Calculated properties

We ran hybrid DFT (HSE06) on WPtAu [P4/nmm] (remark: without LO-TO splitting) and found that its maximum zone-center phonon frequency (no LO-TO splitting) is 226 cm^-1.
We ran DFT-PBEsol on LiTiRhPb [F-43m] (remark: without LO-TO splitting) and found that its maximum zone-center phonon frequency (no LO-TO splitting) is 387 cm^-1.
We ran PET-MAD-S 1.6 (machine-learned potential) on MgYZnGa [F-43m] (on the lattice of MgYAuGa) (remark: without LO-TO splitting) and found that its maximum zone-center phonon frequency (no LO-TO splitting) is 202 cm^-1.
We ran DFT (r2SCAN) on SrMgO2 [P3121] (on the lattice of BaMgO2) (remark: without LO-TO splitting) and found that its maximum zone-center phonon frequency (no LO-TO splitting) is 572 cm^-1.
We ran DFT (r2SCAN) on ReRh2 [Cmcm] (remark: without LO-TO splitting) and found that its maximum zone-center phonon frequency (no LO-TO splitting) is 259 cm^-1.
When Li2InGaO4 [I-4] (at 12 GPa) is calculated with DFT-PBEsol (remark: without LO-TO splitting), the maximum zone-center phonon frequency (no LO-TO splitting) is 683 cm^-1.
We ran DFT-PBEsol on monoclinic wolframite ScNbO4 (remark: without LO-TO splitting) and found that its maximum zone-center phonon frequency (no LO-TO splitting) is 807 cm^-1.
When Mg2Cd2HgSe5 [Imm2] is calculated with DFT (r2SCAN) (remark: without LO-TO splitting), the maximum zone-center phonon frequency (no LO-TO splitting) is 291 cm^-1.
In the lab, N2 (Pa-3) at ambient pressure shows a highest zone-centre phonon of 2328 cm⁻¹ (Raman). When N [C2221] (at 2 GPa) is calculated with HSE06+D3 (remark: without LO-TO splitting), the maximum zone-center phonon frequency (no LO-TO splitting) is 2564 cm^-1.
We ran PET-OMAD-S (machine-learned potential) on MgCd2STe2 [Cm] (remark: without LO-TO splitting) and found that its maximum zone-center phonon frequency (no LO-TO splitting) is 333 cm^-1.
We ran HSE12s on RuCu2Al [F-43m] (remark: without LO-TO splitting) and found that its maximum zone-center phonon frequency (no LO-TO splitting) is 306 cm^-1.
We ran DFT-PBEsol on GaIn3As2BiSb [Cm] (remark: without LO-TO splitting) and found that its maximum zone-center phonon frequency (no LO-TO splitting) is 235 cm^-1.
When MgCd2Zn2O5 [R3m] (-2% biaxial strain in the (10-10) plane) is calculated with SevenNet-0+D3(BJ) (machine-learned potential) (remark: without LO-TO splitting), the maximum zone-center phonon frequency (no LO-TO splitting) is 589 cm^-1.
We ran PET-OMAD-S (machine-learned potential) on LuCN2F [Cmcm] (remark: doubtful: it relaxed to a cell whose proportions differ from the given one's by over 8%; without LO-TO splitting) and found that its maximum zone-center phonon frequency (no LO-TO splitting) is 2082 cm^-1.
When NaAgHgGeSSe3 [P1] (+1% biaxial strain in the (010) plane) is calculated with PET-OMat-S (machine-learned potential) (remark: without LO-TO splitting), the maximum zone-center phonon frequency (no LO-TO splitting) is 337 cm^-1.
We ran rVV10 on SiTe2 [Ibam] (remark: without LO-TO splitting) and found that its maximum zone-center phonon frequency (no LO-TO splitting) is 380 cm^-1.
We ran PET-OMat-S (machine-learned potential) on Cs2AuScH6 [Cm] (remark: without LO-TO splitting) and found that its maximum zone-center phonon frequency (no LO-TO splitting) is 1913 cm^-1.
When Ni2As [Immm] is calculated with DFT-PBEsol (remark: without LO-TO splitting), the maximum zone-center phonon frequency (no LO-TO splitting) is 284 cm^-1.
When SrHg2Si2 [I4/mmm] is calculated with PET-OMAD-S (machine-learned potential) (remark: without LO-TO splitting), the maximum zone-center phonon frequency (no LO-TO splitting) is 222 cm^-1.
We ran PET-MAD-S 1.6 (machine-learned potential) on LaAuSi [Pmmm] (remark: without LO-TO splitting) and found that its maximum zone-center phonon frequency (no LO-TO splitting) is 344 cm^-1.
When RbKO [R-3m] is calculated with PET-OMat-S (machine-learned potential) (remark: doubtful: it relaxed to a cell whose proportions differ from the given one's by over 8%; without LO-TO splitting), the maximum zone-center phonon frequency (no LO-TO splitting) is 269 cm^-1.
We ran DFT (r2SCAN) on Ti3Co2Cu [P4/mmm] (+3% biaxial strain in the (001) plane) (remark: doubtful; without LO-TO splitting) and found that its maximum zone-center phonon frequency (no LO-TO splitting) is 289 cm^-1.
When CaB2Se4 [Cccm] is calculated with SevenNet-0 (machine-learned potential) (remark: without LO-TO splitting), the maximum zone-center phonon frequency (no LO-TO splitting) is 600 cm^-1.
We ran DFT-PBEsol on In2Al3N5 [R3m] (-1% biaxial strain in the (0001) plane) (remark: without LO-TO splitting) and found that its maximum zone-center phonon frequency (no LO-TO splitting) is 830 cm^-1.
We ran PET-MAD-S 1.6 (machine-learned potential) on MgCu2SnTe4 [I-4] (remark: without LO-TO splitting) and found that its maximum zone-center phonon frequency (no LO-TO splitting) is 257 cm^-1.
We ran rVV10 on ZrSnSe4 [C2/m] (on the lattice of ZrTiSe4) (remark: without LO-TO splitting) and found that its maximum zone-center phonon frequency (no LO-TO splitting) is 246 cm^-1.
When NaHHfF6 [P1] is calculated with DFT-PBEsol (remark: without LO-TO splitting), the maximum zone-center phonon frequency (no LO-TO splitting) is 1700 cm^-1.
We ran PET-MAD-S 1.6+D3(BJ) (machine-learned potential) on Hf2PtS5Se [P3m1] (+2% uniaxial strain along [1-100]) (remark: without LO-TO splitting) and found that its maximum zone-center phonon frequency (no LO-TO splitting) is 337 cm^-1.
We ran MACE-MPA-0 (machine-learned potential) on BaSrCa2P2O [I4mm] (+1% uniaxial strain along [001]) (remark: without LO-TO splitting) and found that its maximum zone-center phonon frequency (no LO-TO splitting) is 382 cm^-1.
We ran DFT-PBEsol on In4PSb3 [P3m1] (remark: without LO-TO splitting) and found that its maximum zone-center phonon frequency (no LO-TO splitting) is 291 cm^-1.
When B2AsN [P-4m2] (at 2 GPa) is calculated with PET-OMat-S (machine-learned potential) (remark: without LO-TO splitting), the maximum zone-center phonon frequency (no LO-TO splitting) is 812 cm^-1.
When YbCu2Si2 [I4/mmm] is calculated with DFT (r2SCAN) (remark: without LO-TO splitting), the maximum zone-center phonon frequency (no LO-TO splitting) is 443 cm^-1.